Computed values

With GGA-PBE, we obtain for Mo₂Zr Laves phase (under biaxial strain of -2.4% in the (001) plane) a volume of 18 Å3/atom. In the lab, unstrained Mo2Zr (Fd-3m) shows a volume of 18.20 Å³/atom (diffraction). Calculations on AlSb (uniaxially strained by -1.5% along [110]) with revPBE+D3 yield a volume of 29 Å3/atom. Experimentally, unstrained AlSb (F-43m) has a volume of 28.86 Å³/atom (diffraction). Calculations on hexagonal MoAlC₂ (P6̄m2, #187) with PET-OMat-S (machine-learned potential) yield a volume of 12 Å3/atom. Calculations on AlB2-type TiB₂ (P6/mmm, #191) with PET-MAD-S 1.6 (machine-learned potential) yield a volume of 9 Å3/atom. Experiment gives it a volume of 8.55 Å³/atom (diffraction). Calculations on 3C-SiC (F-43m) (+1% uniaxial strain along [001]) with GFN1-xTB (tight binding) yield a volume of 11 Å3/atom. Measurements on unstrained SiC (F-43m) find a volume of 10.35 Å³/atom (diffraction). With GGA-PBEsol, we obtain for 3R-AlCuO₂ (under biaxial strain of +1% in the (0001) plane) a volume of 10 Å3/atom. In experiments on unstrained AlCuO2 (R-3m), the volume is 10.04 Å³/atom (diffraction). Calculations on rhombohedral AlBAs₂ (R3m, #160) with GGA-PBEsol yield a volume of 18 Å3/atom. With r2SCAN meta-GGA, we obtain for cubic GaPtLi₂ (F4̄3m, #216) a volume of 14 Å3/atom. Measurements on it find a volume of 13.97 Å³/atom (diffraction). With PET-OMat-S (machine-learned potential), we obtain for GaAlP2 (P3m1) a volume of 21 Å3/atom. Calculations on NaLi2P (Fm-3m) with PET-OMat-S (machine-learned potential) yield a volume of 15 Å3/atom. With GGA-PBEsol, we obtain for hexagonal SnGe (P6₃mc, #186) a volume of 29 Å3/atom. With DFT-LDA, we obtain for hcp Ag (P6₃/mmc, #194) (at a pressure of 1.5 GPa) a volume of 16 Å3/atom. In experiments on Ag (P63/mmc) at ambient pressure, the volume is 17.81 Å³/atom (diffraction). Calculations on rock-salt SrSe with GGA-PBE yield a volume of 31 Å3/atom. In the lab, it shows a volume of 30.23 Å³/atom (diffraction). Calculations on CsCl-type CdAg (uniaxially strained by -2.4% along [111]) with r2SCAN meta-GGA yield a volume of 18 Å3/atom. Measurements on unstrained CdAg (Pm-3m) find a volume of 18.46 Å³/atom (diffraction). With GGA-PBE, we obtain for tetragonal Al₂PSb (P4̄m2, #115) a volume of 25 Å3/atom. With DFT-LDA, we obtain for double perovskite InAgCs₂Br₆ a volume of 31 Å3/atom. Calculations on rhombohedral ZnK₄As₂ (R3̄m, #166) (at a pressure of 0.5 GPa) with GGA-PBEsol yield a volume of 34 Å3/atom. In experiments on ZnK4As2 (R-3m) at ambient pressure, the volume is 36.67 Å³/atom (293 K, diffraction). Calculations on rock-salt CdTe (Fm3̄m, #225) with PET-OMat-S (machine-learned potential) yield a volume of 29 Å3/atom. In experiments on CdTe (F-43m), the volume is 34.01 Å³/atom (diffraction). With PBE+D3(BJ), we obtain for rhombohedral CdCl₂ (R3̄m, #166) (at a pressure of 1.5 GPa) a volume of 24 Å3/atom. Measurements on CdCl2 (R-3m) at ambient pressure find a volume of 24.94 Å³/atom (diffraction). With rigid-ion Morse (force field), we obtain for rhombohedral ZnMgO₂ (R3̄m, #166) (under biaxial strain of +0.75% in the (112̄0) plane) a volume of 9 Å3/atom. Calculations on trigonal ZnCd₂S₃ (P3m1, #156) with GGA-PBE yield a volume of 24 Å3/atom. Calculations on L12 Pt₃Lu (Pm3̄m, #221) with r2SCAN meta-GGA yield a volume of 17 Å3/atom. Experiment gives it a volume of 16.33 Å³/atom (diffraction). Calculations on tetragonal RbCsF₂ (P4/mmm, #123) with PET-OMAD-S (machine-learned potential) yield a volume of 24 Å3/atom. With GGA-PBE, we obtain for cubic AuLi₃O (Pm3̄m, #221) a volume of 13 Å3/atom.